Simulation summary

In experiments on unstrained Ir3Zr (Pm-3m), the volume is 15.29 Å³/atom (diffraction). With PBE, we obtain for Cu3Au-type Ir3Zr ((001) biaxial strain, ε = -0.5%) a mean atomic volume of 15.7 Å3/atom.

With PET-OMat-S (machine-learned potential), we obtain for magnesium zinc telluride (MgZnTe2) [P3m1, No. 156] a mean atomic volume of 32.0 Å3/atom.